Task: estimate the HSE result for Ag substituting for Mo in wolframite-type MgMoO4 (P2/c) (1 in 4).
Answer: calculated largest gap near EF 1.127 eV, calculated HOMO-LUMO energy gap ΔEHL 0.656 eV, total spin magnetic moment of the cell 1 μB and largest local magnetic moment (spin contribution) 0.541 μB
Experimentally, undoped MgMoO4 (C2/m) has a band gap of 4.97 eV (single crystal, optical absorption edge).

Q: What does GGA-PBEsol give for a neutral missing vanadium atom (Va_{V}) (16-fold site) in rhombohedral Ti2V11 (R-3m, No. 166) (52-atom cell, V-rich)?
A: The formation energy is 4.74 eV.

Task: estimate the GGA-PBEsol result for Nb4Mn4Ni4Al3Ga (P-43m).
Answer: formation enthalpy -0.27 eV atom⁻¹

Q: What does r2SCAN+D3(BJ) give for a sheet of rhombohedral ScI3 (R-3, No. 148) (1 layer)?
A: The formation enthalpy is -1.66 eV atom⁻¹.

Task: estimate the r²SCAN result for a selenium-on-sulfur substitution (Se_{S}) (4-fold site) in orthorhombic Pb2CdS3 (Imm2, No. 44) (1 in 15).
Answer: lattice parameter along the a axis 4.185 Å, b 17.25 Å, c-axis length 4.235 Å, doped-site bond distance d_avg, averaged over the 4 nearest neighbours 2.839 Å and per-atom volume change ΔV/V0 -0.120 %

Q: What does HSEsol give for a sheet of Pt2SSe3 (Cm) (1 layer) (remark: doubtful: this k-mesh is coarse for a metal)?
A: The valence band maximum below the vacuum level is 6.40 eV.

Q: What does PBEsol+DMFT give for P substituting for O (5-fold site) in KBa3Ru2O9 (P-3m1) (1 in 18) (remark: not the ground state)?
A: The highest long-lived on-site d-electron moment in the paramagnetic (PM) phase is 1.964 μB and the largest instantaneous d-shell magnetic moment is 2.401 μB.

Q: What does HSE give for a monoclinic Pd3Ag2Sn(001) slab (P2/m, No. 10) (13.9 Å film)?
A: The electron work function is 4.56 eV.

Q: What does r2SCAN+D3(BJ)-ATM give for a chlorine-on-selenium substitution (Cl_{Se}) (site 1 of 3) in monoclinic BaYBSe4 (P2_1/m, No. 11) (1 in 16)?
A: The substitutional energy is -0.38 eV.

Q: What does GGA-PBEsol give for an orthorhombic Mg5Rh6Cu(001) slab (Immm, No. 71) (6.5 Å film)?
A: The DOS within ~0.2 eV of EF is 1.367 states/eV per atom.

Task: estimate the HISS result for a hexagonal Y2O3(10-11) slab (P-3m1, No. 164) (22.1 Å film).
Answer: calculated bandgap energy 1.84 eV
Experimentally, bulk Y2O3 (Ia-3) has a band gap of 5.5 eV.

Task: estimate the revPBE0 result for a neutral Cd-on-Zn antisite (site 1 of 2) in CdZn2Te3 (C2221) (24-atom cell).
Answer: calculated largest gap near EF 2.741 eV and calculated HOMO-LUMO energy gap ΔEHL 2.741 eV

Task: estimate the r²SCAN result for a tetragonal V5GaGe2(101) slab (I4/mcm, No. 140) (6.4 Å film).
Answer: electron work function 4.24 eV

Task: estimate the LDA result for a (100) film of BaFeSi3 (about 8 Å thick (on the ordered crystal's own axes)).
Answer: total magnetic moment per atom 0.19 Bohr magnetons per atom

Task: estimate the PET-MAD-S 1.6 (machine-learned potential) result for tetragonal Pt4PdAu (P4/mmm, No. 123).
Answer: modulus of rigidity (Hill average) 36.18 GPa, Hill Young's modulus EH 102.1 GPa, elastic modulus C11 254.4 GPa, elastic modulus C12 154.7 GPa, elastic modulus C13 170.8 GPa and elastic modulus C33 220.8 GPa

Task: estimate the r2SCAN+rVV10 result for a monoclinic CoNi2Au3Sn6(100) slab (C2/m, No. 12) (6.3 Å film) (remark: doubtful: it includes the strain energy of another functional's geometry).
Answer: surface energy σ 1.39 J/m^2

Q: What does GGA-PBEsol give for a tetragonal Hf2Ni2Au(100) slab (P4/mbm, No. 127) (6.9 Å film)?
A: The DOS within ~0.2 eV of EF is 0.665 states/eV per atom.

Task: estimate the r2SCAN+rVV10 result for monoclinic WSeTe (C2/m, No. 12).
Answer: formation enthalpy -0.35 eV atom⁻¹

Task: estimate the HSE12s result for a sheet of rhombohedral Y2GeCl2 (R-3m, No. 166) (2 layers).
Answer: valence band maximum below the vacuum level 4.46 eV

Task: estimate the r²SCAN result for neutral interstitial hydrogen (H_{i}) in monoclinic AgCu4Zn8 (C2/m, No. 12) (26-atom cell, from the pure elements).
Answer: formation energy 0.81 eV

Task: estimate the LAK result for cubic Mg7Sc (Fm-3m, No. 225).
Answer: DOS within ~0.4 eV of EF 0.655 states/eV per atom

Q: What does LDA give for a tetragonal Nb2Mo(001) slab (I4/mmm, No. 139) (9.7 Å film)?
A: The electron work function is 3.43 eV.

Task: estimate the mBEEF result for orthorhombic HfNbPt2Ge2 (Pmn2_1, No. 31) (remark: doubtful: it includes the strain energy of another functional's geometry).
Answer: formation enthalpy -0.84 eV atom⁻¹

Task: estimate the r2SCAN+rVV10 result for Hf3Si2 (P4/mbm).
Answer: DOS within ~0.4 eV of EF 0.617 states/eV per atom

Q: What does GGA-PBEsol give for a Nb6Ni7 mu phase(10-11) slab (4.1 Å film)?
A: The DOS within ~0.2 eV of EF is 1.321 states/eV per atom.

Q: What does HSE give for a rhombohedral Sr2AsI(11-20) slab (R-3m, No. 166) (18.2 Å film)?
A: The E_vac − E_CBM is 2.12 eV.

Q: What does GGA-PBEsol give for Ag substituting for Al (next to 10 Al and 2 Mo) in MoAl5 (C2/c) (1 in 30)?
A: The substitutional energy is 0.23 eV.

Task: estimate the PET-OMat-S (machine-learned potential) result for orthorhombic PdNiTe (Pnma, No. 62).
Answer: formation enthalpy -0.25 eV atom⁻¹

Q: What does GGA-PBEsol give for an orthorhombic Nb2Co3Cu(110) slab (Ama2, No. 40) (8.5 Å film)?
A: The total magnetic moment per atom is 0.23 Bohr magnetons per atom.

Task: estimate the r2SCAN+D4 result for the (311) surface of CaF2 (Fm-3m) (6.5 Å film).
Answer: valence band maximum below the vacuum level 8.36 eV
Experiment gives CaF2 (Fm-3m) an ionisation energy of 11.96 eV (printed as work function, counted from valence band top).

Task: estimate the r²SCAN result for Al substituting for Ge in Sc3CoIn3Ge2 (P31m) (1 in 6).
Answer: DOS within ~0.4 eV of EF 0.367 states/eV per atom

Task: estimate the MACE-MPA-0 (machine-learned potential) result for a magnesium-on-bismuth substitution (Mg_{Bi}) (3-fold site) in pilsenite (Bi4Te3) (1 in 16).
Answer: substitutional energy 0.27 eV